Pb2ZrGeN4 (Cm), at 20 GPa by DFT (PBEsol) => mean atomic volume 14 Å^3/atom
cubic tin monotelluride by DFT (LDA) => mean atomic volume 31 Å^3/atom [measured: volume = 31.11 Å³/atom (diffraction)]
CdSiN2 (R3m), at p = 4 GPa by DFT (PBE) => mean atomic volume 12 Å^3/atom
In2AlAs3 (P3m1) by SevenNet-0 (machine-learned potential) => mean atomic volume 28 Å^3/atom
Na3PS2Se2 (Fmm2) by PET-OMAD-S (machine-learned potential) => mean atomic volume 22 Å^3/atom
TlCuTiN2 (P-4m2) by PET-OMat-S (machine-learned potential) => mean atomic volume 17 Å^3/atom
Ga4NP2As (Amm2), at 8 GPa by PET-OMat-S (machine-learned potential) => mean atomic volume 18 Å^3/atom
ZrPtSi2 (Pmn21) by PET-OMAD-S (machine-learned potential) => mean atomic volume 15 Å^3/atom
WMo3S6Se2 (Cm), at 6 GPa by PBE+D3(BJ) => mean atomic volume 17 Å^3/atom
fcc copper, +0.8% (001) biaxial strain by CHGNet 0.3.0 (machine-learned potential) => mean atomic volume 12 Å^3/atom [measured: unstrained Cu (Fm-3m): volume = 11.79 Å³/atom (293 K, diffraction)]
In2SeS (P-6m2), -1.5% (0001) biaxial strain by PET-OMat-S+D3(BJ) (machine-learned potential) => mean atomic volume 27 Å^3/atom
cadmium(II) sulfide (P63/mmc), under uniaxial strain of -1% in the [11-20] direction by DFT (PBEsol) => mean atomic volume 20 Å^3/atom [measured: unstrained CdS (F-43m): volume = 24.81 Å³/atom (diffraction)]
Sc2GeSiO7 (Cm) by rigid-ion Morse (force field) => mean atomic volume 12 Å^3/atom
V4Ni8CuB2 (I-42m) by DFT (PBE) => mean atomic volume 11 Å^3/atom
Al2TeSe (R3m) by PBE+D3 => mean atomic volume 29 Å^3/atom
AgCuCl2 (P3m1), +1.2% (0001) biaxial strain by DFT (PBE) => mean atomic volume 24 Å^3/atom
BaNi2P2O8 (R-3) by PBE+U => mean atomic volume 12 Å^3/atom [measured: volume = 11.91 Å³/atom (diffraction)]
Mg5Cd3S8 (P-4), under uniaxial strain of +1% in the [100] direction by WC => mean atomic volume 24 Å^3/atom
TaMo3S8 (P-6m2), under uniaxial strain of +3% in the [0001] direction by r2SCAN+D3(BJ) => mean atomic volume 19 Å^3/atom
In2GaPAs2 (P3m1) by PBE+D3(BJ) => mean atomic volume 26 Å^3/atom
27R-carborundum (R3m), +1.2% (0001) biaxial strain by EDIP (force field) => mean atomic volume 11 Å^3/atom [measured: unstrained SiC (27-layer polytype, R3m): volume = 10.34 Å³/atom (diffraction)]
Ta2W3C2N3 (P3m1), -0.5% (0001) biaxial strain by DFT (PBEsol) => mean atomic volume 10 Å^3/atom
SnGe3SSe3 (Pmm2), at p = 4 GPa by DFT (LDA) => mean atomic volume 21 Å^3/atom
InLiO (P4/mmm), at p = 10 GPa by DFT (LDA) => mean atomic volume 12 Å^3/atom
Fe9PtSn2 (Cmmm), under uniaxial strain of +3.6% in the [100] direction by DFT (PBEsol) => mean atomic volume 13 Å^3/atom
PtNi3SiGe3 (Pm) by PET-OMat-S (machine-learned potential) => mean atomic volume 14 Å^3/atom
IrCuAl (C2/m), at p = 4 GPa by PET-MAD-S 1.6 (machine-learned potential) => mean atomic volume 13 Å^3/atom
O'3-NaNiO2 (C2/m) by DFT (r2SCAN) (remark: not the ground state) => mean atomic volume 10 Å^3/atom [measured: volume = 9.98 Å³/atom (diffraction)]
FePt2Ni (P4/mmm), under uniaxial strain of +2% in the [001] direction by SevenNet-0 (machine-learned potential) => mean atomic volume 14 Å^3/atom
Pb4Se3S (Pm-3m) by DFT (PBEsol) => mean atomic volume 28 Å^3/atom
HgZnTe2 (R3m), +1.2% (11-20) biaxial strain by Stillinger-Weber (force field) => mean atomic volume 31 Å^3/atom
CsCl-type PdAl by DFT (PBEsol) => mean atomic volume 14 Å^3/atom